We ran r²SCAN on MnTc3V2 in #164 and found that its calculated Eg is 0.00 eV.
We ran r²SCAN on ZrMnIr2 in P4/mmm and found that its bulk modulus B is 210 GPa.
We ran r²SCAN on Rb2LiGaF6 in Fm-3m and found that its density is 4.43 g/cm3, its E_hull (compound itself excluded from the hull) is 10 meV/atom and its atomization energy per atom is 4.21 eV per atom.
We ran r²SCAN+U on normal spinel manganese gallate and found that its magnetic moment per atom is 0.00 μB/atom.
When InAuCe in #189 is calculated with GGA-PBE, the shear modulus G is 28.5 GPa and the modulus of elasticity is 75 GPa.
When Mn2Cs7F11 in #139 is calculated with r²SCAN+U, the energy by which FM order is favored over the best competing order is -18 meV per magnetic atom.
We ran r²SCAN on Ni2LiF5 in #141 and found that its mean atomic volume is 12.4 Å3/atom.
Experimentally, SrVHO2 (P4/mmm) has a Néel temperature of 378 K. We ran r²SCAN linear response, Monte Carlo on SrVHO2 in P4/mmm and found that its Néel temperature from linear-response theory is 462 K.
When Al3FeSc3Si2 in #189 is calculated with r²SCAN, the mean atomic volume is 16.6 Å3/atom.
We ran r²SCAN on chlorine oxide trifluoride in #8 and found that its calculated lowest direct bandgap is 4.35 eV.
When gamma-lithium iron(III) oxide is calculated with r²SCAN linear response, the Néel temperature in the mean-field approximation (linear response) is 716 K.
As measured, BaSb2O6 (P-31m) has a volume of 15.59 Å³/atom (294 K, diffraction). We ran r²SCAN on barium antimonate in #162 and found that its mean atomic volume is 15.9 Å3/atom.
When Pd4Y5 in #2 is calculated with r²SCAN, the density is 6.55 g/cm3, the E_hull (compound itself excluded from the hull) is 35 meV/atom, the atomization energy per atom is 4.90 eV per atom and the electronic DOS g(EF) is 0.73 per eV per atom.
We ran GGA-PBE on Nd2CoAl6 in Fm-3m and found that its mean atomic volume is 19.2 Å3/atom.
We ran r²SCAN+rVV10 on Pt2RbSb2 in #139 and found that its ΔHf is -0.44 eV per atom.
When 4H-strontium manganite is calculated with HSE, the ΔHf is -2.31 eV per atom.
When K3ScBi2 in Ibam is calculated with r²SCAN, the ΔHf is -0.67 eV per atom.
When TiMnRb2Cl6 in #51 is calculated with r²SCAN+U+rVV10, the ΔHf is -2.00 eV per atom.
When EuNbO4 (monoclinic fergusonite, C2/c) is measured, the band gap is 4.73 eV (powder, UV-vis diffuse reflectance). We ran HSE on EuNbO4 in I41/a and found that its calculated lowest direct bandgap is 3.44 eV and its density is 6.66 g/cm3.
When colquiriite-type lithium strontium aluminum fluoride is calculated with r²SCAN+rVV10, the mean atomic volume is 12.5 Å3/atom.
We ran r²SCAN+rVV10 on TmLiTe2 in #122 and found that its density is 5.03 g/cm3.
We ran r²SCAN on Rh3ScB in #156 (spin polarization neglected) and found that its ΔHf is -0.68 eV per atom.
In the lab, MoO2 (P42/mnm) shows a volume of 11.02 Å³/atom (diffraction). We ran r²SCAN+U+rVV10 on rutile molybdenum dioxide and found that its mean atomic volume is 11.5 Å3/atom.
We ran GGA-PBE on Sn3Ir3Sc2 in #193 and found that its magnetic moment per atom is 0.00 μB/atom.
We ran GGA-PBE on Ni2CrB3 in #63 and found that its magnetic moment per atom is 0.00 μB/atom.
We ran GGA-PBE on VNb3O6 in #148 and found that its ΔHf is -2.32 eV per atom.
We ran HSE on BiCuOS in P4/nmm and found that its magnetic moment per atom is 0.00 μB/atom.
We ran GGA-PBE on FeMg2BaTe4I in #140 and found that its mean atomic volume is 30.2 Å3/atom.
When Os3ZrB2 in #191 is calculated with GGA-PBE, the magnetic moment per atom is 0.00 μB/atom.
When Pd2Fe2RbAs2 in #12 is calculated with r²SCAN, the shear modulus G is 17 GPa and the modulus of elasticity is 46 GPa.
When BiPb3Cs3Sb2 in #156 is calculated with r²SCAN, the mean atomic volume is 44.3 Å3/atom.
When NiCrO3 in R-3 (start: HSE06) is calculated with G₀W₀@HSE06, the Eg (G0W0/HSE06) is 1.71 eV, the minimum direct quasiparticle gap within a single spin channel (G_0W_0, HSE06 starting point) is 1.96 eV, the CBM exchange splitting (G0W0, HSE06 starting point) is 1.18 eV and the energy separation between spin-up and spin-down valence band maxima from one-shot GW on HSE06 is 0.38 eV.